## trigonal ZnO (P3m1), +3.6% biaxial strain in the (0001) plane, other dimensions held
r²SCAN results
onset of strong absorption (10 per μm): 2.856 eV
reflectance at 589 nm: 12.85 %
refractive index at 589 nm: 2.052
extinction coefficient at 589 nm: 0.322
refractive index at 193 nm: 2.009
extinction coefficient at 193 nm: 0.517
expt.: unstrained ZnO (zincite, P63mc): refractive index 2.013 (at 589 nm)

## rhombohedral HoAgO2 (R-3m), on the lattice of NaHoO2
PBEsol+SOC results
largest spin moment on one atom: 3.691 μB
largest orbital moment on one atom, in size: 3.129 μB

## Ca2ZnSi (Fm-3m)
PET-OMat-S (machine-learned potential) results
longitudinal speed of sound in a polycrystal: 5.107 km/s
transverse speed of sound in a polycrystal: 3.144 km/s
elastic Debye temperature: 358.6 K

## orthorhombic BiSn4Ga2As (Aem2)
SG4 results
remark: doubtful: it includes the strain energy of another functional's geometry
energy relative to the I-4 order: 7.714 meV/atom

## tetragonal AlMnLa2O6 (P4/mmm)
MACE-MPA-0 (machine-learned potential) results
volume: 11.7 Å³/atom

## rhombohedral Al3Ga4PAs6 (R3m)
r²SCAN results
hole mass (harmonic mean over directions): 0.202 m_e

## monoclinic GaInZnSe2Te2 (C2)
GGA-PBEsol results
volume: 28.4 Å³/atom

## zinc blende MnTe, +1.5% biaxial strain in the (111) plane, other dimensions held
GGA-PBEsol results
mean distance to the nearest neighbour: 2.726 Å
shortest distance from Te to its first shell of neighbours: 2.726 Å
longest distance from Te to its first shell of neighbours: 2.731 Å

## hexagonal Sn2Nb6As (P-62m)
PET-MAD-S 1.6 (machine-learned potential) results
elastic constant C44: 74.45 GPa
Poisson's ratio (Hill average): 0.322
longitudinal speed of sound in a polycrystal: 5.060 km/s
transverse speed of sound in a polycrystal: 2.595 km/s
elastic Debye temperature: 325.9 K

## Föppl-structure LiO, started as P63/mmc
LDA results
formation energy: -1.64 eV/atom
expt.: formation enthalpy -151.2 kcal/mol for Li2O2 (298 K)

## monoclinic C6H8O5 (P2/c), at 1 GPa
HSE06+D3 results
longest distance from C to its first shell of neighbours: 1.389 Å
change in volume: -4.610 %

## orthorhombic ZnCs2Si (Cmcm), -1% biaxial strain in the (001) plane
r²SCAN results
hole mass (harmonic mean over directions): 0.586 m_e
energy relative to the unstrained cell: 0.647 meV/atom
mean in-plane stress, positive in tension: -0.278 GPa

## monoclinic C20H14S2 (P21/c), at 3 GPa
rVV10 results
volume: 8.6 Å³/atom
expt.: C20H14S2 (P21/c) at ambient pressure: volume 10.11 Å³/atom (93 K, diffraction)

## hexagonal Ga2Ni3Sc (P63/mmc), -3% uniaxial strain along [0001]
LDA results
density of states within about 0.4 eV of the Fermi level: 0.509 states/eV per atom

## FeCoPt4Ni4 (P4mm)
GGA-PBEsol results
formation energy: -0.07 eV/atom

## double perovskite ReCdBa2O6
MACE-MPA-0 (machine-learned potential) results
bulk modulus: 113 GPa

## gamma-SeO2 (Pmc21)
r2SCAN+D3(BJ) results
hole mass (harmonic mean over directions): 2.697 m_e

## monoclinic RuScCa2O6 (C2/m)
MGGAC results
largest spin moment on one atom: 2.195 μB

## trigonal Tl4Ga3InSe8 (P3m1)
HSE06+D3(BJ) results
theoretical smallest direct gap: 0.488 eV

## α-O (C2/m)
rVV10+SOC results
largest spin moment on one atom: 0.809 μB
largest orbital moment on one atom, in size: 0.001 μB

## tetragonal ZnTl2F4 (I4/mmm), -1% biaxial strain in the (001) plane
HSE results
strain normal to the (001) plane: 1.565 %

## triclinic SnPTe3 (P-1)
GGA-PBEsol results
volume: 29.2 Å³/atom

## cubic CaMgRb2F6 (Fm-3m)
r²SCAN results
Poisson's ratio (Hill average): 0.258
longitudinal speed of sound in a polycrystal: 5.573 km/s
transverse speed of sound in a polycrystal: 3.185 km/s
elastic Debye temperature: 425.0 K

## rhombohedral Ca4N2BrI (R-3m)
r²SCAN results
volume: 21.7 Å³/atom